First-principles data

Calculations on a sheet of NbWReS6 with PBEsol yield a calculated smallest direct gap of 1.447 eV.
Calculations on CuIn2Al3O8 (Cm) (-1.6% biaxial strain in the (001) plane) with PBE yield an a-axis lattice constant of 16.82 Å, a unit-cell parameter b of 3.216 Å, a c-axis lattice parameter of 5.841 Å, a mass density of 5.298 g/cm³, a nearest-neighbor distance averaged over all atoms of 1.892 Å and a shortest center-to-vertex distance in the Al coordination polyhedron of 1.781 Å.
With PBEsol, we obtain for a freestanding sheet of Sb2Se2Te (biaxially strained in plane by +1.5%) (remark: doubtful) a conduction band minimum below the vacuum level of 5.01 eV.
With HSE06@PBE, we obtain for Ag2HCl (R-3m) a calculated smallest direct gap of 1.104 eV.
With PBE+D2, we obtain for B2 CoFe (at p = 7.5 GPa) a net spin moment of 2.25 μB/atom. Experimentally, CoFe (CsCl type (B2), Pm-3m) at ambient pressure has a saturation moment per atom of 2.35 μB (atomically ordered).
Calculations on K4PtNiH4 (P4/mmm) ([110] axis strained uniaxially by -3%) with MACE-MPA-0+D3(BJ) (machine-learned potential) yield an average volume per atom of 19.2 Å^3/atom.
With r²SCAN, we obtain for Zn3Al2S6 (R3) an a-axis lattice constant of 6.555 Å, a c-axis lattice parameter of 18.34 Å, a mass density of 3.230 g/cm³ and a nearest-neighbor distance averaged over all atoms of 2.262 Å.
With WC, we obtain for V4TaC5 (I4/mmm) a DOS near EF (about ±0.2 eV) of 0.534 states/eV per atom.
Calculations on ordered Ge0.5Si0.5O2 (P2/c) (ε_biax = +2% in the (001) plane, all other strains zero) with r²SCAN yield an electron band mass of 0.30 m₀.
With PBEsol, we obtain for double perovskite Ba2NaReO6 a formation energy of -2.39 eV per atom.
Calculations on MgGaP2C2 (Pmm2) with PET-OMAD-S (machine-learned potential) (remark: without LO-TO splitting) yield a highest optical phonon frequency at Γ of 1181 1/cm.
Calculations on HfSi3C2Ge2 (Cm) with PBEsol yield a formation energy of -0.01 eV per atom.
Calculations on HfTi2Ni3Sn3 (Imm2) ([001] axis strained uniaxially by +0.8%) with PBE yield a calculated E_gap of 0.39 eV.
Calculations on Ga2AlN3 (P63mc) with optB88-vdW yield a calculated smallest direct gap of 2.360 eV. Measurements on Ga2AlN3 (alloy, P63mc) find a band gap of 4.09 eV (film, photoluminescence peak).
Calculations on BiMnO3 (R3m) with LDA+U yield a DOS near EF (about ±0.2 eV) of 0.120 states/eV per atom, a spin polarization around the Fermi energy of 100 % and a largest atomic spin magnetic moment of 3.896 Bohr magnetons. As measured, BiMnO3 (monoclinic perovskite, C2) has an ordered moment of 3.2 μB (for Mn, 20 K, neutron powder diffraction).
Calculations on Sc2PbSnO6 (R-3) with PBEsol (remark: doubtful) yield a direction-averaged hole mass mh (harmonic mean) of 6.830 m₀.